CuAg2NTe4 (No. 82) / DFT (r2SCAN) / average volume per atom: 25 Å³ per atom
PH4Br (No. 129) / HSE06+D3 / average volume per atom: 13 Å³ per atom
VCuO3 (No. 204) / DFT (r2SCAN) / average volume per atom: 9 Å³ per atom
FeRuSrO6 (No. 163) / DFT (r2SCAN) / average volume per atom: 13 Å³ per atom
Ni2Hf2SiGe3 (No. 38) / r2SCAN+rVV10 / average volume per atom: 15 Å³ per atom
C40 NbSi2 / DFT-LDA / average volume per atom: 14 Å³ per atom [experiment: volume = 14.60 Å³/atom (diffraction)]
VHf4C2N3 (No. 107) / DFT (PBEsol) / average volume per atom: 11 Å³ per atom
SnFeU (No. 189) / PET-OMat-S (machine-learned potential) / average volume per atom: 19 Å³ per atom
NiGe4 (No. 152), +1% biaxial strain in the (0001) plane / SevenNet-0 (machine-learned potential) / average volume per atom: 17 Å³ per atom
HgNaS (No. 12) / WC / average volume per atom: 25 Å³ per atom
Ni5IrWTa (No. 38) / DFT (PBEsol) / average volume per atom: 12 Å³ per atom
PdNbSi (No. 62), +1.2% biaxial strain in the (010) plane / hybrid DFT (HSE06) / average volume per atom: 15 Å³ per atom